Simulation summary

compound  space group  system  theory  remark  result  lab value
Ti2FeCu9  P4/mmm, no. 123  -  hybrid DFT (HSE06)  doubtful: it relaxed to a cell whose proportions differ from the given one's by over 8%  net moment 0.6 μB per atom  -
YCoMn  Pmma, no. 51  -  hybrid DFT (HSE06)  -  elastic Debye temperature 349.8 K  -
Si3Ge4  C2/m, no. 12  pressurized to 4 GPa  sX-LDA  -  theoretical smallest direct gap 1.128 eV  -
CuAgC4N6  Amm2, no. 38  (001) in-plane biaxial strain of -1%  DFT (r2SCAN)  -  volume 14 Å³ per atom  -
KCrF2Cl2  P4/mmm, no. 123  -  MACE-MPA-0 (machine-learned potential)  not the ground state  shear modulus (Hill average) 24.46 GPa; Young's modulus (Hill average) 61.84 GPa; elastic constant C11 118.7 GPa; elastic constant C12 9.95 GPa; elastic constant C13 10.74 GPa; elastic constant C33 95.11 GPa  -
Sr2Rh4NiP3  P-4m2, no. 115  (100) in-plane biaxial strain of +2%  DFT (r2SCAN)  -  net moment 0.1 μB per atom  -
Zn2Sn2BiAsSb2  P1, no. 1  +2.4% axial strain in the [001] direction  SevenNet-l3i5 (machine-learned potential)  -  energy relative to the unstrained cell 1.938 meV/atom; uniaxial stress, positive in tension 0.822 GPa  -
Mn3Ir4Ga  Pmmm, no. 47  (001) in-plane biaxial strain of -0.8%  DFT (r2SCAN)  -  density of states within about 0.2 eV of the Fermi level 0.717 states/eV per atom; spin polarisation near the Fermi level 21.77 %; largest spin moment on one atom 3.422 μB  -
SrIn  R-3m  started as CuPt type  DFT-LDA  doubtful: it includes the strain energy of another functional's geometry  energy of formation -0.2 eV per atom  -
Si3Ge2Sn  I-4m2, no. 119  -  SevenNet-0 (machine-learned potential)  -  volume 24 Å³ per atom  -
C4H6N6O3  C2/c, no. 15  (001) in-plane biaxial strain of -2.4%  HSE06+D3  -  lattice constant a 12.45 Å; lattice constant b 8.523 Å; lattice constant c 7.247 Å; density 1.699 g/cm³; mean distance to the nearest neighbour 1.144 Å; shortest distance from O to its first shell of neighbours 0.993 Å  C4H6N6O3 (C2/c): a = 12.844, b = 8.919, c = 6.988 Å (100 K, X-ray diffraction, on the paper's own axes)
C23H11F5O2S2  P-1, no. 2  pressurized to 1 GPa  MS0  -  theoretical smallest direct gap 1.612 eV  -
ordered Cd0.5Zn0.5Te  Pna2_1, no. 33  -  hybrid DFT (HSE06)  -  energy of formation -0.6 eV per atom  -
SrLaO4  C2/m  C2/m order with 54% unlike pairs  SevenNet-l3i5 (machine-learned potential)  -  volume 17 Å³ per atom  -
Ti4Mn3Rh  P4/mmm  -4.5% uniaxial strain along [110]  rSCAN  -  density of states within about 0.2 eV of the Fermi level 0.781 states/eV per atom; energy relative to the unstrained cell 16.11 meV/atom; uniaxial stress, positive in tension -8.522 GPa  -
CrHf2Pd  Fm-3m, no. 225  -  DFT (PBEsol)  without LO-TO splitting  top optical phonon 200 cm⁻¹  -
ordered Hf0.5Zr0.5Sb0.5As0.5  P3m1, no. 156  -  mBEEF  -  energy of formation -1.0 eV per atom  -
NbW7  P4/mmm  +1.2% uniaxial strain along [110]  hybrid DFT (HSE06)  -  theoretical band gap 0.0 eV  -
ordered YTe0.5S0.5  R-3m, no. 166  -  vdW-DF3-opt1  -  volume 24 Å³ per atom  -
LiCa2RuO6  I4/m, no. 87  +0.8% axial strain in the [110] direction  DFT (PBEsol)  -  net moment 0.1 μB per atom  -
CrV3  P4/nmm, no. 129  -  HISS+SOC  -  volume 12 Å³ per atom  -
Al3NP2  P3m1, no. 156  -  DFT (r2SCAN)  -  elastic constant C13 58.26 GPa; elastic constant C33 252.7 GPa; elastic constant C44 49.64 GPa; Poisson's ratio (Hill average) 0.281; Vickers hardness (empirical estimate) 8.329 GPa; longitudinal speed of sound in a polycrystal 8.387 km/s  -
ordered In0.75Ga0.25S  Cm, no. 8  (100) in-plane biaxial strain of +1%  HSE06+D3(BJ)  -  theoretical band gap 1.5 eV  -
RhCo2Ni8  C2/m, no. 12  -  MS-B86bl  -  density of states within about 0.4 eV of the Fermi level 1.008 states/eV per atom; spin polarisation near the Fermi level -60.94 %; largest spin moment on one atom 1.859 μB  -